Calculated properties

Cd$_2$Hg$_2$SeTe$_3$ in R3m, no. 160
functional: DFT (PBEsol)
shear modulus (Hill average): 14.02 GPa
Young's modulus (Hill average): 37.98 GPa
elastic constant C11: 66.65 GPa
elastic constant C12: 34.54 GPa
elastic constant C13: 29.90 GPa
elastic constant C33: 70.26 GPa

germanium dioxide in Ima2, no. 46
functional: DFT (PBEsol)
volume: 19 Å³ per atom
experiment: GeO2 (P42/mnm): volume 9.20 Å³/atom (diffraction)